Calculated properties

CoW7 (Cmmm, no. 65) by DFT (LDA) → D(E) averaged from about 0.2 eV below to about 0.2 eV above EF 0.805 states/eV per atom, spin polarization near the Fermi level -25.35 %, largest atomic spin magnetic moment 1.085 μB
ZnHgCdTe3 (Cm, no. 8) by MACE-MPA-0+D3(BJ) (machine-learned potential) → mean atomic volume 33 A^3/atom
Al2AsSb (P3m1, no. 156), -3% biaxial strain in the (0001) plane by PET-OMat-S (machine-learned potential) (remark: without LO-TO splitting) → ω_max(Γ) 355 cm^-1
FeLu2Ge3 (P63/mmc, no. 194) by DFT (PBE) → cell length a 8.294 Å, lattice parameter c 7.584 Å
Al3Sc2YN6 (C2/m, no. 12) by PET-OMAD-S (machine-learned potential) → frequency of the lowest Γ-point optical mode (negative values denote imaginary frequencies) -109.5 cm^-1
W2NbCrN4 (P3m1) by DFT (r2SCAN) → enthalpy of formation -0.6 eV atom⁻¹
WSSe (P-6m2), on the lattice of ReSSe by optB86b-vdW → calculated band gap Eg 0.3 eV [measured: WSSe (P3m1): optical gap = 1.9 eV (film, 1 layer, 0 K, photoluminescence)]
YPtSb (F-43m) by DFT (PBEsol) → enthalpy of formation -1.2 eV atom⁻¹
Ga6TeSe2S3, 2D sheet, -1.6% uniaxial strain along a shortest lattice vector by DFT (PBEsol) (remark: doubtful) → electron affinity (EA) 4.1 eV
Ga4InAlP4As2 (Cm, no. 8), +1% biaxial strain in the (100) plane by DFT (PBEsol) → mean atomic volume 22 A^3/atom
Cd2AsI, 2D sheet by hybrid DFT (HSE06) → calculated minimum vertical band gap 0.965 eV
BaN2 (I4/mmm, no. 139) by DFT (r2SCAN) → mean atomic volume 18 A^3/atom [measured: BaN2 (C2/c): volume = 18.39 Å³/atom (295 K, diffraction)]
ReMo3Se8 (Pmm2, no. 25) by SCAN → D(E) averaged from about 0.4 eV below to about 0.4 eV above EF 0.215 states/eV per atom
Hg3CdSe4 (P-43m, no. 215), -0.5% biaxial strain in the (001) plane by PBEsol0 → calculated band gap Eg 0.0 eV
HgSe (F-43m, no. 216), on the lattice of HgS by DFT (PBE) → calculated band gap Eg 0.0 eV [measured: unstrained HgSe (F-43m): band gap = 0.0 eV (zero-gap material)]
BaH2GeO4 (I-42d, no. 122), on the lattice of SrH2GeO4 by DFT (PBEsol) (remark: doubtful) → direction-averaged hole mass mh (harmonic mean) 2.996 m_e
ZnC2Se2 (Pc), at 2 GPa by DFT (PBEsol) → mean atomic volume 15 A^3/atom
Zr2Hf3N5 (R-3m, no. 166) by DFT (PBE) → mean atomic volume 12 A^3/atom
HfTiGe2 (Pmma), +1.5% biaxial strain in the (001) plane by MACE-MPA-0 (machine-learned potential) (remark: doubtful) → E_strain 6.268 meV/atom, ⟨σ∥⟩ (tension positive) 3.601 GPa
Si2SnGe (P-4m2, no. 115) by DFT (LDA) → GH 46.40 GPa, Young's modulus E in the Hill approximation 114.3 GPa, elastic stiffness constant C11 138.1 GPa, elastic stiffness constant C12 26.23 GPa, elastic stiffness constant C13 48.36 GPa
CrSb (P63/mmc, no. 194), on the lattice of TiSb by DFT (PBEsol) → D(E) averaged from about 0.2 eV below to about 0.2 eV above EF 0.602 states/eV per atom, spin polarization near the Fermi level 63.68 %, largest atomic spin magnetic moment 2.882 μB [measured: unstrained CrSb (P63/mmc): ordered moment = 2.7 μB (for Cr, 298 K, neutron diffraction)]
Al3P2As (P3m1), +1% uniaxial strain along [0001], other dimensions held by DFT (PBEsol) (remark: without LO-TO splitting) → ω_max(Γ) 427 cm^-1
Ga2PAs (P-4m2, no. 115), +2.25% shear strain between [110] and [001] by DFT (PBE) (remark: without LO-TO splitting) → ω_max(Γ) 348 cm^-1
MoK2Cl6 (Fm-3m, no. 225), +2.25% biaxial strain in the (111) plane by DFT (PBEsol) → net magnetic moment μ 0.2 Bohr magnetons per atom